Computed values

Formula; Symmetry; Case; Functional; Remark; Result; lab value
tetragonal MnYSi (100) surface; P4/nmm; 7.8 Å thick film; DFT (PBEsol); -; "mean nearest-neighbor separation 2.480 Å; vertical distance between the film's topmost and bottommost nuclei 5.881 Å; shortest nearest-neighbor distance 2.302 Å"; -
monoclinic Nb2YLaO8; C2; -; MACE-MPA-0 (machine-learned potential); -; "Hill-averaged shear modulus GH 47.63 GPa; Young's modulus (Voigt–Reuss–Hill average) 126.2 GPa"; -
rhombohedral ordered AlP0.6As0.4 (11-20) surface; R3m; 4.0 Å thick film; DFT (PBE); -; ionization potential (IP) 5.87 eV; -
triclinic ZrGeSi4N8; P1; -; DFT (PBE); -; electron effective mass m* 0.54 m_e; -
monoclinic ZnNa2GeO4; C2/m; -; SevenNet-l3i5 (machine-learned potential); -; bulk modulus 109 GPa; -
monoclinic Ir2SbAsS2; P21; -; DFT (PBEsol); -; shortest nearest-neighbor distance 2.374 Å; -
ordered Hf0.5Zr0.5VS4; -; 2D form; r2SCAN+rVV10; doubtful: it includes the strain energy of another functional's geometry; mixing energy relative to isostructural HfVS4 and ZrVS4 sheets 0.178 meV per atom; -
hexagonal lithium iodate; P63; -; HSE06@PBE; -; "calculated widest band gap in the vicinity of the Fermi level 4.627 eV; calculated occupied-unoccupied gap 4.627 eV"; band gap 4.37 eV (room-temperature experimental gap)
trigonal Cd2BaCTe (11-20) surface; P3m1; 6.6 Å thick film; DFT (PBE); -; ionization potential (IP) 4.15 eV; -
rock-salt ScN; Fm-3m; C substituting for N, 1 in 16; DFT-LDA; doubtful: the moment doesn't fit the electron count, so bands are partly filled on this k-mesh; "net μ_spin per cell 0.778 Bohr magnetons; highest spin moment of any atom 0.174 Bohr magnetons"; -
cubic mercury telluride; F-43m; -; PBE+D4; doubtful; "longitudinal sound speed in the polycrystalline material 2.622 km s⁻¹; polycrystalline shear wave velocity 1.108 km s⁻¹; ΘD (elastic) 113.3 K"; longitudinal speed of sound 2.76 km/s (298 K), Debye temperature 142 K (sphalerite, 0 K)
tetragonal ordered Sc0.5In0.5N (110) surface; P4/mmm; 11.4 Å thick film; vdW-DF-cx; -; ionization potential (IP) 3.92 eV; -
monoclinic ordered W0.5Mo0.5GeSi (100) surface; C2/m; 8.1 Å thick film; DFT (PBE); -; density of electronic states g(E) within roughly 0.2 eV on either side of the Fermi level 0.668 states/eV per atom; -
tetragonal gallium antimonide; I-4m2; neutral Ga monovacancy, +3% biaxial (001) strain, 32-atom supercell, Ga-rich conditions; WC; doubtful: it includes the strain energy of another functional's geometry; formation enthalpy 2.03 eV; -
monoclinic NbHfNO3 (100) surface; P21; 14.9 Å thick film; PBE0@PBE; -; calculated VBM–CBM gap 4.80 eV; -
A15 GaNb3; Pm-3n; -; DFT (PBE); -; density of electronic states g(E) within roughly 0.4 eV on either side of the Fermi level 1.251 states/eV per atom; -